First-principles data

## SnPb4Se5 [No. 139]
PBEsol results
a-axis lattice constant: 4.293 Å
c: 30.36 Å
mass per unit volume: 7.968 g/cm^3
average nearest-neighbor distance: 3.015 Å

## MgCs2H2F2 [No. 139], -3% uniaxial deformation along [001]
PBEsol results
a-axis lattice constant: 4.231 Å
c: 14.18 Å
mass per unit volume: 4.319 g/cm^3
average nearest-neighbor distance: 2.284 Å
shortest Mg–neighbor distance in the first coordination shell: 1.928 Å
maximum distance from Mg to its first-shell neighbors: 2.115 Å

## Zr5Ni3B [P63/mcm]
PBE results
a-axis lattice constant: 7.975 Å
c: 5.487 Å

## PZT 50/50 [No. 25]
PBEsol results
a-axis lattice constant: 4.007 Å
b lattice parameter: 7.932 Å
c: 4.274 Å
mass per unit volume: 7.938 g/cm^3
average nearest-neighbor distance: 2.032 Å

## Ga3InTeSe3 [No. 156], +1% uniaxial deformation along [11-20]
PBE+D3(BJ) results
a-axis lattice constant: 3.901 Å
c: 16.36 Å
mass per unit volume: 5.267 g/cm^3
average nearest-neighbor distance: 2.544 Å
shortest In–neighbor distance in the first coordination shell: 2.614 Å
maximum distance from In to its first-shell neighbors: 2.786 Å

## Ca5CdO6 [Cm], +0.75% uniaxial strain along [100]
PBEsol results
a-axis lattice constant: 11.75 Å
b lattice parameter: 3.922 Å
c: 8.296 Å
mass per unit volume: 3.552 g/cm^3
average nearest-neighbor distance: 2.264 Å
shortest Ca–neighbor distance in the first coordination shell: 2.259 Å

## luberoite (Pt5Se4), under biaxial strain of -3% in the (001) plane
r²SCAN results
a-axis lattice constant: 6.416 Å
b lattice parameter: 4.518 Å
c: 11.52 Å
mass per unit volume: 13.07 g/cm^3
average nearest-neighbor distance: 2.417 Å
shortest Pt–neighbor distance in the first coordination shell: 2.406 Å
measured: Pt5Se4 (P21/c): a = 6.577, b = 4.61, c = 11.122 Å (X-ray diffraction, on the paper's own axes); unstrained Pt5Se4 (P21/c): density 12.98 g/cm³ (X-ray density, X-ray diffraction)

## GeSi2O6 [No. 5]
PBE results
a-axis lattice constant: 8.802 Å
b lattice parameter: 5.000 Å
c: 5.586 Å
mass per unit volume: 3.037 g/cm^3
average nearest-neighbor distance: 1.656 Å
β (conventional cell): 90.67 °

## YbGePCl [No. 160], under biaxial strain of +1.6% in the (0001) plane
rev-vdW-DF2 results
a-axis lattice constant: 3.872 Å
c: 22.34 Å
mass per unit volume: 5.358 g/cm^3
average nearest-neighbor distance: 2.627 Å
shortest Yb–neighbor distance in the first coordination shell: 2.697 Å
maximum distance from Yb to its first-shell neighbors: 2.861 Å

## Ni3PtSi4 [No. 146], under biaxial strain of -4.5% in the (0001) plane
PBEsol results
a-axis lattice constant: 6.209 Å
c: 8.441 Å
mass per unit volume: 8.546 g/cm^3
average nearest-neighbor distance: 2.365 Å
shortest Pt–neighbor distance in the first coordination shell: 2.416 Å
lattice strain perpendicular to the (0001) planes: 6.612 %

## InB2N3, two-dimensional structure
LDA results
a-axis lattice constant: 4.844 Å
average nearest-neighbor distance: 1.550 Å
vertical height h between the lowest and highest atoms: 0.000 Å
shortest In–neighbor distance in the first coordination shell: 2.003 Å
maximum distance from In to its first-shell neighbors: 2.003 Å

## In3Ga2ScN6 [No. 12]
r²SCAN results
a-axis lattice constant: 5.499 Å
b lattice parameter: 9.564 Å
c: 5.517 Å
mass per unit volume: 7.425 g/cm^3
average nearest-neighbor distance: 2.196 Å
β (conventional cell): 109.1 °